Crystal & Symmetry & Theory & Result & expt. \\
\hline
Sr2Co(BO3)2 & C2/m & HSE06 & theoretical minimum direct band gap 4.59 eV; theoretical Eg^SOC 4.57 eV & band gap = 3.5 eV (powder, UV-vis diffuse reflectance) \\
Sr2Ca2Sb2O & I4/mmm & HSE06 & theoretical minimum direct band gap 1.56 eV; density 4.40 g/cc; E_compound − E_competing phases -59 meV atom⁻¹ & - \\
CaTi2SnO6 & Pmc21 & HSE06 & theoretical minimum direct band gap 2.70 eV; theoretical Eg^SOC 2.52 eV & - \\
CdAl₄Sb₄S & R3m, #160 & HSE06 & theoretical minimum direct band gap 1.35 eV; theoretical Eg^SOC 1.13 eV; density 4.29 g/cc; E_compound − E_competing phases 7 meV atom⁻¹ & - \\
GeV3O9 & P4/ncc & r²SCANh & theoretical minimum direct band gap 2.16 eV; density 3.38 g/cc; E_compound − E_competing phases 30 meV atom⁻¹ & - \\
BeTe (beryllium telluride) & F4̄3m, #216 & HSEsol & theoretical minimum direct band gap 4.45 eV; density 5.17 g/cc; E_compound − E_competing phases -501 meV atom⁻¹ & smallest direct gap = 4.1 eV (zinc blende, 300 K, optical reflection), density = 5.09 g/cm³ (zincblende, calculated (X-ray) density) \\
Hg₃P₈ & P3̄m1, #164 & HSE06 & theoretical minimum direct band gap 1.49 eV & - \\
Hg2BeTe3 & Cc & r²SCANh & theoretical minimum direct band gap 1.20 eV; density 7.27 g/cc & - \\
BaLu₂O₄ & Cmcm, #63 & PBE0 & theoretical minimum direct band gap 5.21 eV; theoretical Eg^SOC 5.14 eV; density 8.67 g/cc; E_compound − E_competing phases 45 meV atom⁻¹ & - \\
Bi₃ScSe₆ & P2₁/m, #11 & HSE06 & theoretical minimum direct band gap 1.38 eV & - \\
Ba₃CoO₅ & I4/mcm, #140 & HSE06 & theoretical minimum direct band gap 2.06 eV & - \\
tetragonal yttrium phosphate & - & HSE06 & theoretical minimum direct band gap 8.05 eV; density 4.25 g/cc; E_compound − E_competing phases -173 meV atom⁻¹ & band gap = 8.1 eV, density = 4.307 g/cm³ (xenotime, 298 K) \\
Ba₈AuBi₅ & I4̄, #82 & HSE06 & theoretical minimum direct band gap 1.17 eV & - \\
Ag₂SnSe₂S & Cmc2₁, #36 & HSE06+D3 & theoretical minimum direct band gap 0.98 eV; density 5.71 g/cc; E_compound − E_competing phases 49 meV atom⁻¹ & - \\
Zn₃BeTe₄ & I4̄2m, #121 & HSE06 & theoretical minimum direct band gap 2.73 eV; theoretical Eg^SOC 2.42 eV & - \\
BaGa₂B₂O₇ & Cmcm, #63 & HSE06 & theoretical minimum direct band gap 6.06 eV & - \\
CdGa₄Sb₄Se & R3m, #160 & HSE06 & theoretical minimum direct band gap 0.57 eV & - \\
ordered Ga₀.₂Al₀.₈Sb & R3m, #160 & HSE06 & theoretical minimum direct band gap 1.33 eV; theoretical Eg^SOC 1.11 eV; density 4.46 g/cc; E_compound − E_competing phases 1 meV atom⁻¹ & Ga0.2Al0.8Sb (alloy, F-43m): band gap = 1.49 eV (300 K, cast ingot, p-type 8.6e17 to 2.8e18 cm-3, optical) \\
Al₃BC₃ & P6₃/mmc, #194 & HSE06 & theoretical minimum direct band gap 3.22 eV & - \\
ZnAlAsS & R3m, #160 & HSE06 & theoretical minimum direct band gap 2.27 eV; theoretical Eg^SOC 2.17 eV & - \\
Al₂Se₅ & C2/m, #12 & HSE06 & theoretical minimum direct band gap 2.28 eV; theoretical Eg^SOC 1.97 eV & - \\
chalcopyrite MgSnAs₂ & I4̄2d, #122 & HSE06 & theoretical minimum direct band gap 1.30 eV & - \\
K₂Hf₂S₅ & C2/c, #15 & HSE06 & theoretical minimum direct band gap 3.27 eV & - \\
barium monoferrite (BaFe₂S₄) & I4/m, #87 & HSE06 & theoretical minimum direct band gap 2.66 eV & - \\